Simulation summary

Task: estimate the HISS result for a sheet of PtSn₄S₃Se₇ [Cm, No. 8] (1-layer-thick film).
Answer: computed Eg 1.9 eV

Task: estimate the r²SCAN result for HfCuSi2 [P4/nmm].
Answer: computed Eg 0.0 eV

Q: What does HSE06 give for the (010) surface of Sr3Mg2Au3Sn [Amm2] (20.2 Å film)?
A: The computed Eg is 0.0 eV.

Q: What does r²SCAN+SOC give for the (110) facet of Rh₂TaHf₃ [P4/mmm, No. 123] (d_slab = 9.2 Å)?
A: The computed Eg is 0.0 eV.

Q: What does HSEsol give for the (112̄0) facet of AlInV₄C₂ [P6̄m2, No. 187] (d_slab = 5.9 Å)?
A: The computed Eg is 0.0 eV.

Q: What does HSE06 give for Al₃ZnScHf [R3m, No. 160]?
A: The computed Eg is 0.0 eV.

Task: estimate the r²SCAN result for a (110) film of ZrHfCSi (thickness ≈ 12 Å, indices referred to the ordered cell).
Answer: computed Eg 0.0 eV

Task: estimate the TASK result for the (111) facet of Cs₂PoAt₆ [Fm3̄m, No. 225] (d_slab = 6.9 Å).
Answer: computed Eg 2.3 eV

Task: estimate the GW (G₀W₀@r²SCAN) result for Mg4TeS3 [Cm].
Answer: computed Eg 3.6 eV

Task: estimate the r²SCAN+SOC result for the (001) facet of zirconium monogermanide (ZrGe) [Pnma, No. 62] (d_slab = 5.4 Å).
Answer: computed Eg 0.0 eV
When bulk ZrGe (Pnma) is measured, the band gap is 0 eV (metallic, no gap).

Task: estimate the WC result for the (11-20) surface of MgSc2Pd4Sn [R-3m] (6.8 Å film).
Answer: computed Eg 0.0 eV

Task: estimate the r²SCAN+D4 result for Al₄InSb₅ [Imm2, No. 44].
Answer: computed Eg 1.3 eV

Q: What does HSE06 give for Ga₄NAsPSb [C2, No. 5]?
A: The computed Eg is 1.4 eV.

Task: estimate the HSEsol result for the (110) facet of CuPd₃Pt₂ [P4/mmm, No. 123] (d_slab = 3.9 Å).
Answer: computed Eg 0.0 eV

Q: What does HSE06 give for the (112̄0) facet of CuAuZr [P6̄m2, No. 187] (d_slab = 13.4 Å)?
A: The computed Eg is 0.0 eV.

Q: What does r²SCAN give for the (11-20) surface of SnZrBr6 [R-3] (6.8 Å film)?
A: The computed Eg is 2.9 eV.

Task: estimate the HSE06 result for the (110) surface of Nb2Rh3Zn [P4/mmm] (8.1 Å film).
Answer: computed Eg 0.0 eV

Task: estimate the HSE06 result for rhombohedral lanthanum gallium oxide [R3̄c, No. 167].
Answer: computed Eg 5.5 eV
Experiment gives LaGaO3 (Pnma) a band gap of 4.4 eV.

Task: estimate the LDA result for the (010) facet of ZnRu₆V₅ [Cmmm, No. 65] (d_slab = 12.6 Å).
Answer: computed Eg 0.0 eV

Q: What does HSE12s give for HgPbCaO₂Cl₂ [Cm, No. 8]?
A: The computed Eg is 4.0 eV.

Task: estimate the GW (G₀W₀@r²SCAN) result for TaSr₃N₃ [Cmcm, No. 63].
Answer: computed Eg 1.9 eV

Q: What does GGA-PBEsol give for a (100) film of LaPdGaAl2 (about 9 Å thick ({100} on the underlying tetragonal axes))?
A: The computed Eg is 0.0 eV.

Task: estimate the HISS result for Bi₂AuSb [R3̄m, No. 166].
Answer: computed Eg 0.0 eV

Q: What does HSE06 give for the (101) facet of Ti₆CSb₂ [Fm3̄m, No. 225] (d_slab = 19.1 Å)?
A: The computed Eg is 0.0 eV.